Calculated properties

monoclinic MgTlRbCl₄ (P2₁/m); HSE06; theoretical minimum vertical gap between the valence and conduction bands: 4.85 eV; bandgap calculated with spin–orbit coupling (SOC): 4.55 eV; theoretical lowest direct bandgap including spin-orbit interaction: 4.55 eV
Y4CoCr3O12 (P-1); r²SCAN+U; theoretical minimum vertical gap between the valence and conduction bands: 1.87 eV
tetragonal ErKCs₂F₆ (I4/m); HSE06 (remark: 4f levels left out); theoretical minimum vertical gap between the valence and conduction bands: 8.84 eV
scheelite samarium vanadate; HSE06 (remark: 4f levels left out); theoretical minimum vertical gap between the valence and conduction bands: 4.55 eV
orthorhombic Pt₃Ta₂S₈ (Pbam); HSE06; theoretical minimum vertical gap between the valence and conduction bands: 1.41 eV; bandgap calculated with spin–orbit coupling (SOC): 1.16 eV; theoretical lowest direct bandgap including spin-orbit interaction: 1.34 eV
monoclinic Ag₂O₅S (C2/m); r2SCAN; theoretical minimum vertical gap between the valence and conduction bands: 0.07 eV
orthorhombic silicon diphosphide (Pbam); HSE06; theoretical minimum vertical gap between the valence and conduction bands: 1.87 eV; bandgap calculated with spin–orbit coupling (SOC): 1.87 eV; vs experiment: optical gap = 1.89 eV (300 K, optical absorption)
Ba2As2TeO9 (P-1); HSE06; theoretical minimum vertical gap between the valence and conduction bands: 5.14 eV; bandgap calculated with spin–orbit coupling (SOC): 5.11 eV; theoretical lowest direct bandgap including spin-orbit interaction: 5.11 eV
monoclinic Ga₂ScCl₅ (C2/c); r²SCAN+rVV10; theoretical minimum vertical gap between the valence and conduction bands: 2.60 eV
tetragonal Rb₂TeF₆ (I4/m); HSE06; theoretical minimum vertical gap between the valence and conduction bands: 5.53 eV; bandgap calculated with spin–orbit coupling (SOC): 5.20 eV; theoretical lowest direct bandgap including spin-orbit interaction: 5.28 eV
monoclinic GaFe₂O₄ (C2/c); HSE06; theoretical minimum vertical gap between the valence and conduction bands: 1.15 eV
NbMoS4 (Cmm2); HSE06; theoretical minimum vertical gap between the valence and conduction bands: 0.75 eV
triclinic NpTlH₂F₈ (P1̄); HSE06; theoretical minimum vertical gap between the valence and conduction bands: 3.37 eV
monoclinic Ag₂MnO₆P (C2/m); HSE06; theoretical minimum vertical gap between the valence and conduction bands: 0.85 eV
rhombohedral barium hexafluoropalladate (R3̄); r2SCAN; theoretical minimum vertical gap between the valence and conduction bands: 2.75 eV
trigonal Hg₂SrRb₃F₉ (P3̄m1); r2SCAN; theoretical minimum vertical gap between the valence and conduction bands: 2.68 eV; bandgap calculated with spin–orbit coupling (SOC): 2.56 eV